tetragonal ScCu2Co (#123) by r2SCAN -> density of electronic states g(E) within roughly 0.2 eV on either side of the Fermi level 0.204 states/eV per atom, Fermi velocity averaged over the Fermi surface 4.013 10⁵ m/s
SrCd3Au4 (P3m1) by r2SCAN -> density of electronic states g(E) within roughly 0.2 eV on either side of the Fermi level 0.373 states/eV per atom
Zr2RuPt3Si4 (P-4m2), at 15 GPa by LAK -> density of electronic states g(E) within roughly 0.2 eV on either side of the Fermi level 0.312 states/eV per atom
rhombohedral Rb2KIn3Sb2 (#166) by r2SCAN -> density of electronic states g(E) within roughly 0.2 eV on either side of the Fermi level 0.783 states/eV per atom
hexagonal Mn (#194), at 5 GPa by TASK -> density of electronic states g(E) within roughly 0.2 eV on either side of the Fermi level 1.185 states/eV per atom
Fe3Ni2 (P4/mmm), +1.6% uniaxial strain along [100], other dimensions held by r2SCAN -> density of electronic states g(E) within roughly 0.2 eV on either side of the Fermi level 0.671 states/eV per atom, spin polarisation of the electronic states near the Fermi level -60.90 %, largest atomic spin magnetic moment 2.973 μB, energy difference ΔE with respect to the unstrained lattice 3.044 meV/atom, uniaxial stress (tension positive) 4.889 GPa; vs experimental value: unstrained Fe0.6Ni0.4 (alloy, Fm-3m): ordered moment 2.44 μB (polycrystal, for Fe, 298 K, disordered, neutron scattering)
tetragonal TaAu3 (#139) by mBEEF -> density of electronic states g(E) within roughly 0.2 eV on either side of the Fermi level 0.339 states/eV per atom, Fermi velocity averaged over the Fermi surface 5.795 10⁵ m/s
monoclinic Ta2W5 (#12), +3% biaxial strain in the (001) plane by r2SCAN -> density of electronic states g(E) within roughly 0.2 eV on either side of the Fermi level 0.400 states/eV per atom, energy difference ΔE with respect to the unstrained lattice 42.07 meV/atom, average in-plane stress (tensile positive) 13.18 GPa
tetragonal Bi2MnAlO6 (#123) by PBEsol+SOC -> density of electronic states g(E) within roughly 0.2 eV on either side of the Fermi level 0.329 states/eV per atom, largest atomic spin magnetic moment 3.204 μB, highest atom-resolved orbital moment mL in absolute value 0.031 μB
rhombohedral FeCo4Ni2 (#160), -1.5% biaxial strain in the (0001) plane, other dimensions held by PBEsol -> density of electronic states g(E) within roughly 0.2 eV on either side of the Fermi level 1.133 states/eV per atom, spin polarisation of the electronic states near the Fermi level -49.84 %, largest atomic spin magnetic moment 2.068 μB, energy difference ΔE with respect to the unstrained lattice 8.869 meV/atom, average in-plane stress (tensile positive) -9.034 GPa
tetragonal Ca2IrO4 (#139) by r2SCAN+D3(BJ) (remark: doubtful: the cells may be in different spin or electronic states, so their differences needn't come from the stated change) -> density of electronic states g(E) within roughly 0.2 eV on either side of the Fermi level 0.480 states/eV per atom
L10 CoPt, +1.12% shear strain between [100] and [001] by HSE06 (remark: doubtful: it relaxed to a cell whose proportions differ from the given one's by over 8%) -> density of electronic states g(E) within roughly 0.2 eV on either side of the Fermi level 0.295 states/eV per atom, spin polarisation of the electronic states near the Fermi level -25.79 %, largest atomic spin magnetic moment 2.494 μB, energy difference ΔE with respect to the unstrained lattice -3.867 meV/atom, shear stress component 0.495 GPa; vs experimental value: CoPt (P4/mmm): ordered moment 1.7 μB (for Co, on a powder)
cubic Mo6IrRh (#200) by PBEsol -> density of electronic states g(E) within roughly 0.2 eV on either side of the Fermi level 1.223 states/eV per atom
Ti3MoAl2 (P-3m1), -0.75% uniaxial strain along [0001] by r2SCAN (remark: doubtful: the average over energy may be far from the value at the Fermi level itself, and can even change the other way) -> density of electronic states g(E) within roughly 0.2 eV on either side of the Fermi level 0.393 states/eV per atom
trigonal MoCr3Al2C2 (#156) by HSEsol+SOC -> density of electronic states g(E) within roughly 0.2 eV on either side of the Fermi level 0.330 states/eV per atom
VNbWRu3 (P4mm) by TM -> density of electronic states g(E) within roughly 0.2 eV on either side of the Fermi level 0.943 states/eV per atom
tetragonal Mn2AlPt (#123) by LAK (remark: not the ground state) -> density of electronic states g(E) within roughly 0.2 eV on either side of the Fermi level 0.362 states/eV per atom, Fermi velocity averaged over the Fermi surface 5.598 10⁵ m/s, spin polarisation of the electronic states near the Fermi level -15.15 %, largest atomic spin magnetic moment 3.847 μB
trigonal Hf2NbS3Te3 (#156) by SOGGA -> density of electronic states g(E) within roughly 0.2 eV on either side of the Fermi level 0.519 states/eV per atom
tetragonal Ti5Se4 (#87), at 5 GPa by r2SCAN+SOC -> density of electronic states g(E) within roughly 0.2 eV on either side of the Fermi level 0.659 states/eV per atom
tetragonal CoPdAs (#129) by SCAN -> density of electronic states g(E) within roughly 0.2 eV on either side of the Fermi level 0.190 states/eV per atom
orthorhombic Cr2Co3Ir3 (#69) by HSE06 (remark: doubtful: the cell isn't fully relaxed) -> density of electronic states g(E) within roughly 0.2 eV on either side of the Fermi level 0.531 states/eV per atom, spin polarisation of the electronic states near the Fermi level 16.90 %, largest atomic spin magnetic moment 3.144 μB
SrNi2Ga2 (Fddd) by HISS -> density of electronic states g(E) within roughly 0.2 eV on either side of the Fermi level 0.371 states/eV per atom, relative energy vs. the I4/mmm polymorph -30.55 meV/atom
rhombohedral V2CrGaO6 (#146) by PBEsol -> density of electronic states g(E) within roughly 0.2 eV on either side of the Fermi level 0.518 states/eV per atom, spin polarisation of the electronic states near the Fermi level 100 %, largest atomic spin magnetic moment 2.353 μB
cubic IrSi (#221), on the lattice of CoSi by LDA -> density of electronic states g(E) within roughly 0.2 eV on either side of the Fermi level 0.890 states/eV per atom, Fermi velocity averaged over the Fermi surface 4.080 10⁵ m/s, stiffness matrix element C11 451.6 GPa, stiffness matrix element C12 920.0 GPa, stiffness matrix element C44 304.2 GPa
trigonal Nb2ReSe4Te2 (#156) by TM -> density of electronic states g(E) within roughly 0.2 eV on either side of the Fermi level 0.885 states/eV per atom
HfNbF6 (Fm-3m), +0.5% biaxial strain in the (111) plane by PBEsol -> density of electronic states g(E) within roughly 0.2 eV on either side of the Fermi level 1.222 states/eV per atom, energy difference ΔE with respect to the unstrained lattice -0.029 meV/atom, average in-plane stress (tensile positive) -0.025 GPa
PdAgSn6 (R-3) by BLYP -> density of electronic states g(E) within roughly 0.2 eV on either side of the Fermi level 0.457 states/eV per atom
tetragonal Y4AuCd (#123) by r2SCAN -> density of electronic states g(E) within roughly 0.2 eV on either side of the Fermi level 1.613 states/eV per atom, G_VRH 24.54 GPa, modulus of elasticity (Hill average) 64.15 GPa, stiffness matrix element C11 87.38 GPa, stiffness matrix element C12 35.56 GPa, stiffness matrix element C13 47.01 GPa
hexagonal LaCuAl (#187), on the lattice of LaPdAl by MS-PBEl -> density of electronic states g(E) within roughly 0.2 eV on either side of the Fermi level 1.183 states/eV per atom, Fermi velocity averaged over the Fermi surface 2.896 10⁵ m/s
monoclinic Sr2MgNbO6 (#12), +3% biaxial strain in the (001) plane, other dimensions held by vdW-DF-cx -> density of electronic states g(E) within roughly 0.2 eV on either side of the Fermi level 0.642 states/eV per atom
trigonal ordered Hf0.5Ti2.5C2 (#156), at 16 GPa by OFR2 -> density of electronic states g(E) within roughly 0.2 eV on either side of the Fermi level 0.317 states/eV per atom
tetragonal PtCo3Al4 (#123), +1.5% uniaxial strain along [110], other dimensions held by PBEsol -> density of electronic states g(E) within roughly 0.2 eV on either side of the Fermi level 0.367 states/eV per atom, energy difference ΔE with respect to the unstrained lattice 2.801 meV/atom, uniaxial stress (tension positive) 4.918 GPa